crystal	symmetry	system	theory	result	lab value
YGa3	Pm-3m	-	LDA	density of states within about 0.2 eV of the Fermi level 0.386 states/eV per atom; mean Fermi velocity 7.859 10⁵ m/s	-
HfTi<sub>3</sub>P<sub>4</sub>	Pm-3m	lattice parameters set to HfZr<sub>3</sub>P<sub>4</sub> values	PBEsol	density of states within about 0.2 eV of the Fermi level 0.715 states/eV per atom	-
VTe<sub>2</sub>	R3m	-	r2SCAN+D3(BJ)-ATM	density of states within about 0.2 eV of the Fermi level 0.172 states/eV per atom; mean Fermi velocity 1.688 10⁵ m/s; spin polarisation near the Fermi level 78.40 %; largest spin moment on one atom 1.276 μB	-
HfV2C3	P-3m1	-	vdW-DF2	density of states within about 0.2 eV of the Fermi level 0.403 states/eV per atom	-
cubic ReO<sub>3</sub>	-	-	PBEsol	density of states within about 0.2 eV of the Fermi level 0.219 states/eV per atom; mean Fermi velocity 8.726 10⁵ m/s; Drude plasma energy (mean over directions) 5.820 eV; resistivity times mean free path, ρλ (mean over directions) 13.01 10⁻¹⁶ Ω m²	plasma energy 5.5 eV
AlB3N3P	R3m	-	r2SCAN-L	density of states within about 0.2 eV of the Fermi level 0.057 states/eV per atom	-
La2InGa	Fm-3m	-	r2SCAN	density of states within about 0.2 eV of the Fermi level 0.466 states/eV per atom; mean Fermi velocity 4.397 10⁵ m/s; Drude plasma energy (mean over directions) 3.430 eV; resistivity times mean free path, ρλ (mean over directions) 28.46 10⁻¹⁶ Ω m²	-
TaZn<sub>3</sub>	P-6m2	-	rMS-RPBEl	density of states within about 0.2 eV of the Fermi level 0.511 states/eV per atom; mean Fermi velocity 5.375 10⁵ m/s	-
CaSn<sub>4</sub>	I4/mmm	-	PBEsol+D3	density of states within about 0.2 eV of the Fermi level 0.579 states/eV per atom	-
NbO	Pm-3m	at 2.5 GPa	r2SCAN	density of states within about 0.2 eV of the Fermi level 0.337 states/eV per atom; Drude plasma energy (mean over directions) 5.407 eV; resistivity times mean free path, ρλ (mean over directions) 11.18 10⁻¹⁶ Ω m²	-
Ta4CoSi	I422	-	HSE06	density of states within about 0.2 eV of the Fermi level 0.713 states/eV per atom; shear modulus (Hill average) 105.0 GPa; Young's modulus (Hill average) 274.6 GPa; elastic constant C11 358.2 GPa; elastic constant C12 199.2 GPa; elastic constant C13 158.0 GPa	-
Cu5Al3	Cmmm	on the lattice of Ag5Al3	r2SCAN	density of states within about 0.2 eV of the Fermi level 0.261 states/eV per atom	-
Nb<sub>2</sub>FeMn	Fm-3m	-	HSE06	density of states within about 0.2 eV of the Fermi level 0.611 states/eV per atom; spin polarisation near the Fermi level -12.81 %; largest spin moment on one atom 3.699 μB	-
HfAgCu<sub>4</sub>	F-43m	-	r2SCAN	density of states within about 0.2 eV of the Fermi level 0.504 states/eV per atom	-
RuCo<sub>8</sub>	I4/mmm	-	LDA	density of states within about 0.2 eV of the Fermi level 1.711 states/eV per atom; spin polarisation near the Fermi level -24.04 %; largest spin moment on one atom 1.497 μB	-
SrYAl<sub>2</sub>	Amm2	lattice parameters set to SrCaAl<sub>2</sub> values	HSE06	density of states within about 0.2 eV of the Fermi level 0.569 states/eV per atom; mean Fermi velocity 4.204 10⁵ m/s	-